{"formula": "Sc2Hf2Pd9Pt3", "sg": "Cm", "xc": "PET-OMat-S (machine-learned potential)", "B0 [GPa]": 171}
{"formula": "InGaS3", "sg": "P61", "case": "-4.5% uniaxial strain along [0001]", "xc": "HSE", "calculated band gap [eV]": 3.27, "experiment": "unstrained InGaS3 (P61): band gap = 2.73 eV (imaging spectroscopic ellipsometry)"}
{"formula": "AgAu7CuSn2", "sg": "Cm", "xc": "LDA", "density of states within about 0.4 eV of the Fermi energy [states/eV per atom]": 0.317}
{"formula": "Cu2HfZr2S8", "sg": "C2/m", "xc": "PET-OMat-S (machine-learned potential)", "remark": "without LO-TO splitting", "ω_max(Γ) [cm-1]": 357}
{"formula": "SnPTe3", "sg": "P2_1/m", "xc": "PET-MAD-S 1.6 (machine-learned potential)", "remark": "without LO-TO splitting", "ω_max(Γ) [cm-1]": 300}
{"formula": "Ag8Pb", "sg": "I4/mmm", "xc": "PET-OMat-S (machine-learned potential)", "B0 [GPa]": 75}
{"formula": "TiRuRhTl", "sg": "F-43m", "xc": "PET-OMat-S (machine-learned potential)", "isotropic aggregate VP [km s⁻¹]": 4.799, "transverse elastic wave velocity in the polycrystal [km s⁻¹]": 2.430, "θD from elastic constants [K]": 320.4}
{"formula": "Cu2CdSnTe4", "sg": "Aem2", "xc": "r²SCAN", "a [Å]": 8.878, "length of lattice vector b [Å]": 8.858, "cell length c [Å]": 12.38, "calculated density [g cm⁻³]": 5.925, "avg. NN distance rNN [Å]": 2.621, "experiment": "Cu2CdSnTe4 (stannite, I-42m): density = 6.127 g/cm³ (300 K, X-ray)"}
{"formula": "PtZn7", "sg": "Fm-3m", "case": "+1% biaxial strain parallel to (110)", "xc": "WC", "density of states within about 0.2 eV of the Fermi energy [states/eV per atom]": 0.220}
{"formula": "Zr4AuC2As", "sg": "P-6m2", "xc": "r²SCAN", "formation energy per atom [eV per atom]": -0.99}
{"formula": "FeRhCu2", "sg": "P4/mmm", "xc": "v2-sregTM", "magnetization M [Bohr magnetons per atom]": 0.95}
{"formula": "HfZrS2Te2", "case": "nanosheet, +1.5% in-plane uniaxial strain perpendicular to the shortest lattice vector", "xc": "GGA-PBEsol", "strain energy per atom [meV/atom]": 1.639, "σ2D (uniaxial, tensile positive) [N/m]": 0.920}
{"formula": "Hf2Co2Ag", "sg": "P4/mbm", "xc": "r²SCAN", "remark": "doubtful: the k-mesh, or the interpolation on it, may be too coarse", "density of states within about 0.2 eV of the Fermi energy [states/eV per atom]": 0.676}
{"formula": "CdZnTe2", "sg": "R3m", "case": "-3% biaxial strain in the (0001) plane", "xc": "r²SCAN", "mean atomic volume [Å3/atom]": 30.3}
{"formula": "Mg2Cd8S6TeSe3", "sg": "Pm", "case": "P = 6 GPa", "xc": "GLLB-SC", "electron effective mass m* [m₀]": 0.18}
{"formula": "MgScRhPt", "sg": "P4/nmm", "xc": "r²SCAN", "remark": "doubtful", "total-energy difference E − E(ordered F-43m) [meV/atom]": -11.88}
{"formula": "trirutile NiTa2O6", "xc": "LDA", "highest spin moment of any atom [Bohr magnetons]": 1.523, "experiment": "ordered moment = 1.93 μB (for Ni, at 2 K, by neutron diffraction, on a powder)"}
{"formula": "CuCd2ScTe4", "sg": "I-42m", "xc": "HSE", "elastic constant C33 [GPa]": 51.60, "elastic constant C44 [GPa]": 16.89, "VRH Poisson's ratio": 0.363, "isotropic aggregate VP [km s⁻¹]": 3.310, "transverse elastic wave velocity in the polycrystal [km s⁻¹]": 1.534, "θD from elastic constants [K]": 160.4}
{"formula": "Mg2ScN", "sg": "R-3m", "case": "keeping the Mg2InN lattice", "xc": "HSE", "B0 [GPa]": 73}
{"formula": "La2GaAl2Sb", "sg": "P-6m2", "xc": "r²SCAN", "mean atomic volume [Å3/atom]": 25.5}
{"formula": "Hf2MnNi3", "sg": "R-3m", "case": "parallel spin configuration", "xc": "r²SCAN", "mean atomic volume [Å3/atom]": 14.0}
{"formula": "Sr2P2O2Se3", "sg": "C2/m", "xc": "r²SCAN", "calculated band gap [eV]": 0.84}
{"formula": "Na3TaF8", "sg": "C2/c", "case": "(100) plane strained biaxially by +2%, remaining dimensions unchanged", "xc": "PET-OMat-S+D3(BJ) (machine-learned potential)", "strain energy per atom [meV/atom]": 2.933, "average in-plane normal stress (+ tensile, − compressive) [GPa]": 1.800}
{"formula": "Cd2GeO4", "sg": "I4/mmm", "xc": "LDA", "calculated smallest valence-to-conduction band gap at the same k-point [eV]": 1.411}
{"formula": "PtS2Cl6", "sg": "P-1", "case": "P = 4 GPa", "xc": "r2SCAN+rVV10", "remark": "doubtful", "hole effective mass mh* harmonically averaged over directions [m₀]": 1.997}
{"formula": "Ba2CuAg3O4", "sg": "C2/m", "case": "+1.2% biaxial strain parallel to (001)", "xc": "r²SCAN", "strain energy per atom [meV/atom]": 1.388, "average in-plane normal stress (+ tensile, − compressive) [GPa]": 1.184}
{"formula": "C4H3N3", "sg": "Pc", "case": "uniaxially strained by +4.5% along [001]", "xc": "LDA", "hole effective mass mh* harmonically averaged over directions [m₀]": 4.210, "strain energy per atom [meV/atom]": 3.933, "σ (uniaxial, tension positive) [GPa]": 2.581}
{"formula": "Ba3SrAu2O", "sg": "C2/m", "xc": "optB88-vdW", "density of states within about 0.4 eV of the Fermi energy [states/eV per atom]": 0.691}
{"formula": "ZrTiVTe6", "sg": "Cm", "xc": "LDA", "remark": "not the ground state", "magnetization M [Bohr magnetons per atom]": 0.18}
{"formula": "MoPd5Te", "sg": "P4/mmm", "xc": "GGA-PBEsol", "mean atomic volume [Å3/atom]": 16.8}
{"formula": "MoAu5", "sg": "Cmmm", "case": "keeping the MoRh5 lattice", "xc": "HSE", "density of states within about 0.2 eV of the Fermi energy [states/eV per atom]": 0.378, "electron spin polarization in an energy window around EF [%]": 0.90, "highest spin moment of any atom [Bohr magnetons]": 2.179}
{"formula": "Cs2PbHfSe4", "sg": "P2/m", "xc": "GGA-PBEsol", "mean distance between the cesium site and the 6 closest atoms [Å]": 3.542}